Calculated properties

IrPt2S6 in No. 12 by r²SCAN+D3(BJ) → volume 19.1 Å³ per atom
In4AlP4Sb in No. 8 by MACE-MPA-0 (machine-learned potential) → volume 26.9 Å³ per atom
Mg5In4Al in No. 123 by GGA-PBEsol → volume 21.8 Å³ per atom
NbW3S8 in No. 6 by rVV10 → volume 18.8 Å³ per atom
Ti2TaP in No. 63 by r²SCAN → volume 15.4 Å³ per atom
Na2TiO3 in No. 15 by GGA-PBEsol → volume 13.3 Å³ per atom
La12AsPS10 in No. 12 by PET-OMat-S (machine-learned potential) → volume 26.0 Å³ per atom
MnPtS2O8 in No. 12 by PET-OMat-S (machine-learned potential) → volume 13.1 Å³ per atom
PdCu4Au2 in No. 115 by SevenNet-l3i5 (machine-learned potential) → volume 15.5 Å³ per atom
Zr6MnBi2 in No. 189 by r²SCAN (remark: doubtful) → volume 22.7 Å³ per atom
ZrTi3Pd4In2Sb2 in No. 5 by GGA-PBEsol → volume 19.7 Å³ per atom
PtZn in No. 59 by r²SCAN → volume 14.5 Å³ per atom; vs measured: PtZn (P4/mmm): volume = 14.40 Å³/atom (diffraction)
Au4InSn2 in No. 55 by GGA-PBEsol → volume 22.1 Å³ per atom
RhCoNi2Ag2 in P1 by PET-OMat-S (machine-learned potential) → volume 13.8 Å³ per atom
La2Ru2GeSi in No. 99 by r²SCAN+SOC → volume 21.9 Å³ per atom
MgSnBr6 in R-3 by r²SCAN → volume 28.8 Å³ per atom